{"formula": "tetragonal Al2InNaSe4", "sg": "I422, No. 97", "xc": "r2SCAN+rVV10", "formation energy [eV/atom]": -0.98}
{"formula": "trigonal HfRu3Ti2", "sg": "P-3m1, No. 164", "xc": "r2SCAN", "formation energy [eV/atom]": -0.81}
{"formula": "trigonal Hf5I36Mg6Pt", "sg": "P321, No. 150", "xc": "HSEsol", "formation energy [eV/atom]": -1.02}
{"formula": "antiperovskite AuCa3N", "xc": "r2SCAN", "formation energy [eV/atom]": -0.84}
{"formula": "triclinic O7Sc2Si2", "sg": "P-1, No. 2", "xc": "r2SCAN", "formation energy [eV/atom]": -3.36}
{"formula": "rhombohedral I2Pb2Te", "sg": "R-3m, No. 166", "xc": "HSE06+D3", "formation energy [eV/atom]": -0.57}
{"formula": "tetragonal HfNbO4", "sg": "I41md, No. 109", "xc": "r2SCAN", "formation energy [eV/atom]": -3.23}
{"formula": "tetragonal CuLaPd5Sn", "sg": "P4/mmm, No. 123", "xc": "r2SCAN", "formation energy [eV/atom]": -0.59}
{"formula": "CuCd2(BF4)2F6", "sg": "P-1", "xc": "HSEsol", "formation energy [eV/atom]": -2.28}
{"formula": "monoclinic CsIrO8S2", "sg": "C2/m, No. 12", "xc": "HSE06", "formation energy [eV/atom]": -1.37}
{"formula": "AlB2-type B2Mg", "xc": "r2SCAN", "formation energy [eV/atom]": -0.18, "measured": "formation enthalpy -0.178 eV/atom (calorimetry)"}
{"formula": "orthorhombic AcAgO3", "sg": "Pnma, No. 62", "xc": "r2SCAN", "formation energy [eV/atom]": -1.93}
{"formula": "tetragonal Au2Ca6Cs2PbSb3", "sg": "I4mm, No. 107", "xc": "r2SCAN+rVV10", "formation energy [eV/atom]": -0.91}
{"formula": "Zn11SnTe8Se4", "sg": "P1", "xc": "r2SCAN+rVV10", "formation energy [eV/atom]": -0.55}
{"formula": "trigonal HfHg2Se2", "sg": "P-3m1, No. 164", "xc": "r2SCAN+rVV10", "formation energy [eV/atom]": -0.88}
{"formula": "tetragonal Pt4V", "sg": "I4/m, No. 87", "xc": "PBEsol", "formation energy [eV/atom]": -0.38}